Computed values

compound & space group & case & method & remark & result & experiment \\
\hline
VIn2MgO6 & #146 & neutral O vacancy (4-fold site), 40-atom simulation cell & DFT-r2SCAN & - & spin polarization near the Fermi level 99.69 %; total magnetic moment per cell 4 μ_B; maximum local spin moment 0.844 μ_B & - \\
Ru2SrNaO6 & #26 & neutral Sr antisite on the Na site, 40-atom simulation cell & DFT-HSE06 & doubtful & spin polarization near the Fermi level -99.98 % & - \\
NiCo3(111) surface & #221 & 8.0 Å slab & rev-vdW-DF2 & doubtful & spin polarization near the Fermi level -73.09 % & - \\
Al2CuO4 & #227 & neutral Cu antisite on the Al site, 28-atom simulation cell & DFT-PBEsol & - & spin polarization near the Fermi level -41.23 %; total magnetic moment per cell 2.134 μ_B; maximum local spin moment 0.510 μ_B & - \\
GaCo2V & #225 & Ir substituting for Co, with 25% iridium & SCAN & doubtful: the average over energy may be far from the value at the Fermi level itself, and can even change the other way & spin polarization near the Fermi level 79.58 % & - \\
PuO2 & #225 & Cl substituting for O, 1/16 substitution & DFT-HSE06 & doubtful & spin polarization near the Fermi level 100 % & - \\
WV2O6 & P42/mnm & (001) surface, 17.2 Å film & DFT-r2SCAN & doubtful: the cells may differ in a second way, such as a distortion that only some of them made, so their differences needn't come from the stated change & spin polarization near the Fermi level 97.79 % & - \\
V5S8 & #12 & - & DFT-PBEsol & - & spin polarization near the Fermi level 18.44 %; maximum local spin moment 1.361 μ_B & ordered moment = 1.5 μB (for V, neutron diffraction) \\
GaPt2Fe(100) surface & #139 & 5.8 Å slab & DFT-HSE06 & doubtful: the cells may be in different spin or electronic states, so their differences needn't come from the stated change & spin polarization near the Fermi level 13.41 %; maximum local spin moment 3.577 μ_B & - \\
CoIn5 & I4/mcm & (100) surface, 3.5 Å film & DFT-r2SCAN & - & spin polarization near the Fermi level 18.25 %; maximum local spin moment 1.107 μ_B & - \\
RuMnCrSb(110) surface & #216 & 8.6 Å slab & DFT-PBEsol & doubtful: the cells may be in different spin or electronic states, so their differences needn't come from the stated change & spin polarization near the Fermi level 43.46 % & - \\
L12 Pt3Mn & #221 & Si substituting for Pt, 1/24 substitution & DFT-PBEsol & - & spin polarization near the Fermi level 41.67 %; total magnetic moment per cell 33.85 μ_B; maximum local spin moment 3.820 μ_B & - \\